formula	space group	method	average volume per atom [Å^3/atom]	lab value
Pd3SnSb2	P21/m, no. 11	r2SCAN	20.4	-
Ca2AgGa3Ge4	P-4m2, no. 115	r2SCAN	20.8	-
Ru2FeSi	P4/mmm	r2SCAN	12.7	-
YRhAl	P-62m, no. 189	r2SCAN	19.1	-
KCuUSe4	P21/m, no. 11	r2SCAN+rVV10	24.9	-
CaLu2S4	Pnma	r2SCAN	22.6	volume 22.62 Å³/atom (diffraction)
Ho5Ga3	P63/mcm, no. 193	r2SCAN	25.6	-
Hf4ZrRh	P4/mmm	r2SCAN	20.7	-
MgPt4P6	C2/c	r2SCAN	16.7	-
C9H3Cl4NO2	P212121, no. 19	r2SCAN+rVV10	13.9	-
Ag4SbSe	P4/mmm, no. 123	r2SCAN	22.3	-
Sc2ZrNbO	P4/mmm, no. 123	r2SCAN	17.5	-
C32H30N2O8	P1	r2SCAN+rVV10	9.5	-
Ta2Nb6W	P-1, no. 2	r2SCAN	17.7	-
Sr2Pt5Ge3	Ibam	r2SCAN	19.9	-
PtCuAl3	P21/m, no. 11	r2SCAN	15.3	-